Calculated properties

We ran DFT-LDA on a Ge_Si center in trigonal iridium zinc silicide (Ir2ZnSi2) [P-3m1] (Ge doping level: 25%) and found that its density of states within about 0.4 eV of the Fermi level is 0.354 states/eV per atom. When hexagonal ordered Hf0.5Zr0.5N [P-6m2] is calculated with rSCAN, the density of states within about 0.4 eV of the Fermi level is 0.240 states/eV per atom. We ran r2SCAN meta-GGA on the (11-20) surface of In2Ga2AlSb5 [R3m] (4.5 Å film) and found that its surface energy is 0.41 J/m2. We ran WC on a Sb_Ge center in cubic ordered Si0.875Ge0.125 [P-43m] (substituted fraction x = 1/4) (remark: doubtful) and found that its net spin moment of the cell is 0.002 μB and its largest spin moment on one atom is 0.000 μB. We ran DFT (PBE) on a (010)-oriented monoclinic ordered PtGe0.5Si0.5 surface [P21/m] (5.5 Å thick film) and found that its density of states within about 0.2 eV of the Fermi level is 0.467 states/eV per atom. When InGaAl4N6 [Cm] is calculated with MACE-MPA-0 (machine-learned potential), the shear modulus (Hill average) is 96.97 GPa, the Young's modulus (Hill average) is 244.9 GPa, the highest zone-centre vibration of the computed cell is 809.7 cm⁻¹, the energy of mixing from GaAl2N3 and InAl2N3 in the Cmc21 structure is 8.536 meV/atom, the Poisson's ratio (Hill average) is 0.263 and the Vickers hardness (empirical estimate) is 14.64 GPa. When a sheet of Bi2InSbTe6 [Cm] (2 layers) is calculated with PBE+D3(BJ) (remark: doubtful), the ionization potential is 4.82 eV. When the (100) surface of TaNbO5 [Pmn21] (7.7 Å film) is calculated with DFT (PBE), the electron affinity is 3.96 eV. When bulk Hf3S5Se (alloy, P-3m1) is measured, the band gap is 1.73 eV (300 K, optical absorption edge). When a two-dimensional (2D) nanosheet of rhombohedral Hf3S5Se [R3] (3-layer stack) is calculated with r2SCAN meta-GGA, the computed smallest direct gap is 1.890 eV. In the lab, GeS (Pnma) shows an electron affinity of 4.11 eV (photoemission ionisation energy minus band gap). We ran vdW-DF on a two-dimensional (2D) nanosheet of orthorhombic GeS (1L nanosheet) and found that its electron affinity is 3.24 eV. When monoclinic ordered Sn0.5Ge0.5SeS [C2] is calculated with DFT (PBEsol), the volume is 27.0 Å³/atom. When a (100)-oriented tetragonal ScSnSe2I surface [I-4m2] (9.0 Å thick film) is calculated with PW91, the computed band gap is 1.39 eV. We ran MACE-MPA-0 (machine-learned potential) on monoclinic ordered Ge0.5Si0.5O2 [P21/c] and found that its volume is 8.9 Å³/atom. In experiments on CdS (phase not stated), the ionisation energy is 6.7 eV (single crystal, (110) face, 1x1 surface). We ran DFT (PBE) on a (110)-oriented zinc-blende CdS surface [F-43m] (12.4 Å thick film) and found that its ionization potential is 5.98 eV. When a (010)-oriented monoclinic SnGe2N4 surface [P21/m] (4.8 Å thick film) is calculated with DFT-LDA, the ionization potential is 6.20 eV. We ran DFT (PBEsol) on a W_Mo center (site 2 of 2) in hexagonal molybdenum arsenide (MoAs) [P63/mmc] (substituted fraction x = 1/16) and found that its substitution energy is 0.72 eV. When a (11-20)-oriented rhombohedral ordered Cd0.8Hg0.2S0.2Se0.8 surface [R3m] (6.4 Å thick film) is calculated with DFT (PBEsol), the ionization potential is 5.57 eV. When a (11-20)-oriented hexagonal intermetallic BaAgBi surface [P63/mmc] (9.8 Å thick film) is calculated with r2SCAN+D3(BJ), the electron affinity is 3.03 eV. We ran DFT (PBEsol) on the (11-20) surface of MgReN2 [P63/mmc] (5.8 Å film) and found that its work function is 4.33 eV. When the (100) face of tetragonal strontium cobalt nickel arsenide (SrCoNiAs2) [I-4m2] (6.0 Å thick film) is calculated with DFT (PBE), the mean distance to the nearest neighbour is 2.464 Å, the distance between the film's outermost nuclei is 4.621 Å and the shortest distance between two atoms is 2.215 Å. We ran PET-OMAD-S+D3(BJ) (machine-learned potential) on In2PAs [P3m1] and found that its shear modulus (Hill average) is 26.97 GPa, its Young's modulus (Hill average) is 70.95 GPa, its elastic constant C11 is 102.2 GPa, its elastic constant C12 is 51.04 GPa, its elastic constant C13 is 38.01 GPa and its elastic constant C33 is 118.2 GPa. When a (100)-oriented monoclinic ordered Sc0.6In0.4N surface [C2/m] (18.7 Å thick film) is calculated with DFT (PBE), the work function is 5.05 eV. We ran DFT (PBEsol) on monoclinic scandium copper indium oxide (ScCu2InO4) [C2/m] and found that its bulk modulus is 139 GPa. We ran DFT (PBEsol) on a neutral V_N center (next to 3 Ga and 1 Si) in tetragonal ZnGa6SiN8 [P-42m] (32-atom host supercell, chemical potentials taken from the elemental phases) and found that its formation energy is 4.27 eV. When a (11-20)-oriented CuPt-ordered In0.5Al0.5P surface (8.0 Å thick film) is calculated with rSCAN (remark: doubtful: it includes the strain energy of another functional's geometry), the surface energy is 0.80 J/m2. When the (11-20) surface of MgBe2As2 [P-3m1] (7.5 Å film) is calculated with LAK (remark: doubtful: it includes the strain energy of another functional's geometry), the surface energy is 0.63 J/m2. We ran PET-OMAD-S (machine-learned potential) on a (010)-oriented monoclinic AgGaSeTe surface [Cm] (5.9 Å thick film) (remark: doubtful: the cells may differ in a second way, such as a distortion that only some of them made, so their differences needn't come from the stated change) and found that its surface energy is 0.56 J/m2. When a (100)-oriented monoclinic Nb3CN2 surface [C2/m] (9.4 Å thick film) is calculated with PET-OMat-S (machine-learned potential), the surface energy is 2.58 J/m2. When orthorhombic ordered K0.5Na0.5Ta0.5Nb0.5O3 [Pmm2] is calculated with MACE-MPA-0 (machine-learned potential), the highest zone-centre vibration of the computed cell is 862.0 cm⁻¹. In experiments on InSe (P63/mmc), the band gap is 1.34 eV (single crystal, 17 K, optical absorption edge). When β-InSe [P63/mmc] is calculated with HSEsol, the computed widest gap near the Fermi level is 1.095 eV and the computed gap between filled and empty levels is 1.095 eV. We ran DFT-LDA on a neutral V_Re center in orthorhombic intermetallic TaRe [Cmmm] (32 atoms per supercell) and found that its density of states within about 0.4 eV of the Fermi level is 0.551 states/eV per atom. We ran DFT (PBEsol) on the (010) face of orthorhombic yttrium thallium bromide (YTlBr4) [Cmmm] (15.7 Å thick film) and found that its mean distance to the nearest neighbour is 2.835 Å, its distance between the film's outermost nuclei is 14.11 Å and its shortest distance between two atoms is 2.711 Å.